Computed values

[HSE06+D3(BJ)] monoclinic BLaO3, (010) surface, 10.3 Å film: EA = 2.0 eV
[GGA-PBE] monoclinic ordered W0.25Mo0.75S2 in Pm, 2D form, 1 layer: EA = 4.0 eV
[LAK] PbSnTe2 in P4/mmm, (110) surface, 6.4 Å film: EA = 3.2 eV
[HSE06@PBE] monoclinic Pb3Se2Te in P2_1/m, (010) surface, 4.4 Å film: EA = 3.2 eV
[LDA] wolframite-type O4ScTa in P2/c, (001) surface, 7.7 Å film: EA = 4.0 eV
[rev-vdW-DF2] alpha-GeSe in Pnma, 2D form, 2 layers: EA = 3.7 eV; vs experimental value: GeSe (Pnma): electron affinity = 4.27 eV (ionisation energy less the band gap)
[GGA-PBEsol] GeSi3H, sheet: EA = 3.9 eV
[LDA] monoclinic ordered Hf0.5Zr0.5O2 in Pc, (010) surface, 10.5 Å film (remark: doubtful: the cells may differ in a second way, such as a distortion that only some of them made, so their differences needn't come from the stated change): EA = 3.7 eV
[GGA-PBEsol] zinc-blende AlP in F-43m, (110) surface, 7.7 Å film: EA = 4.5 eV
[RPBE] CdZnTe2 in R3m, (11-20) surface, 6.6 Å film: EA = 3.3 eV
[HSE06@PBE] In2Se5, 2D form: EA = 3.9 eV
[GGA-PBE] monoclinic AlBN2 in Cm, (010) surface, 4.0 Å film: EA = 3.7 eV
[r2SCAN+rVV10] rhombohedral BiSbSnTe4 in R3m, 2D form, 1 layer (remark: doubtful): EA = 4.3 eV
[HSE06@PBE] alpha-Ga2O3 in R-3c, (0001) surface, 9.0 Å film: EA = 3.4 eV; vs experimental value: Ga2O3 (β): electron affinity = 4 eV (bulk)
[PBE0@PBE] trigonal ordered InP0.5As0.5 in P3m1, (11-20) surface, 4.2 Å film: EA = 3.0 eV
[LAK] wurtzite CdS, (11-20) surface, 4.1 Å film: EA = 3.7 eV; vs experimental value: CdS (P63mc): electron affinity = 4.8 eV (single crystal, photoemission)
[GGA-PBEsol] S2W, 2D form: EA = 3.8 eV
[r²SCAN] orthorhombic AlAsIn2Sb2 in Imm2, (010) surface, 19.8 Å film: EA = 4.1 eV
[RPBE] tetragonal AgIO4 in I-42m, (100) surface, 7.8 Å film: EA = 5.9 eV
[GGA-PBE] InAlPAs in R3m, (11-20) surface, 6.1 Å film: EA = 4.7 eV
[GGA-PBE] beta-cristobalite O2Si in I-42d, (110) surface, 8.8 Å film: EA = 4.0 eV; vs experimental value: O2Si (amorphous): electron affinity = 0.9 eV (300 K, approximate)
[LDA] monoclinic HfS4Sn in C2/m, 2D form, 2 layers: EA = 6.5 eV
[GGA-PBEsol] ferroelectric LiNbO3 in R3c, (11-20) surface, 7.7 Å film: EA = 4.3 eV; vs experimental value: LiNbO3 (R3c): electron affinity = 1.5 eV
[GGA-PBE] Bi3SbSe3Te3, neutral Se vacancy (next to 3 Bi) in a sheet, 20-atom cell: EA = 4.5 eV